Computed values

formula & symmetry & case & functional & remark & result & lab value \\
\hline
orthorhombic ordered PtGe$_{0.5}$Si$_{0.5}$ & Pmn2$_{1}$ & - & DFT-PBE & - & lattice constant a 3.655 Å; lattice constant b 5.801 Å; lattice constant c 6.082 Å; density 12.64 g/cm³; mean distance to the nearest neighbour 2.480 Å; shortest distance from Ge to its first shell of neighbours 2.523 Å & - \\
monoclinic Cl$_{6}$K$_{2}$Sn & - & - & DFT-PBE & doubtful: it includes the strain energy of another functional's geometry & formation energy -1.50 eV per atom & Cl6K2Sn (Fm-3m): formation enthalpy = -1518 kJ/mol, or -1.748 eV/atom (single crystal, 298 K) \\
La3FeAl2O9 & P4/mmm & - & PET-OMat-S (machine-learned potential) & - & lowest optical phonon at the zone centre (negative if imaginary) 71.74 cm⁻¹ & - \\
orthorhombic O$_{6}$SnSr$_{2}$Ti & Pmm2 & - & DFT-PBE & - & density 5.533 g/cm³; mean distance to the nearest neighbour 2.104 Å; lattice constant a 4.027 Å; lattice constant b 8.002 Å; lattice constant c 4.078 Å; mean distance from the Sr site to its 12 nearest neighbours 2.856 Å & - \\
rhombohedral C$_{2}$TiWZr & R3m & - & PET-OMat-S (machine-learned potential) & - & lowest optical phonon at the zone centre (negative if imaginary) 120.5 cm⁻¹ & - \\
trigonal Al$_{2}$CdO$_{6}$Si & P$\bar{3}$m1 & - & MACE-MPA-0+D3(BJ) (machine-learned potential) & - & elastic constant C44 41.14 GPa & - \\
monoclinic C$_{5}$Nb$_{6}$ & - & - & SevenNet-0 (machine-learned potential) & - & volume 12.4 Å³ per atom & volume = 12.00 Å³/atom (diffraction) \\
orthorhombic ordered Zr$_{0.75}$Ti$_{0.25}$O$_{2}$ & Amm2 & - & HSEsol & - & calculated band gap 4.34 eV & - \\
4H-SZn & - & (0001) biaxial strain, ε = -2.25% & PBE+D3(BJ) & - & volume 19.2 Å³ per atom & unstrained SZn (4-layer polytype, P63mc): volume = 19.81 Å³/atom (diffraction) \\
YCr2B6 & Immm & - & DFT-PBEsol & - & formation energy -0.62 eV per atom & - \\
tetragonal AlKO$_{6}$TaY & P4mm & - & MACE-MPA-0 (machine-learned potential) & - & formation energy -3.03 eV per atom & - \\
TaW3Ag & Cm & at 7.5 GPa & DFT-PBEsol & - & calculated band gap 0.00 eV & - \\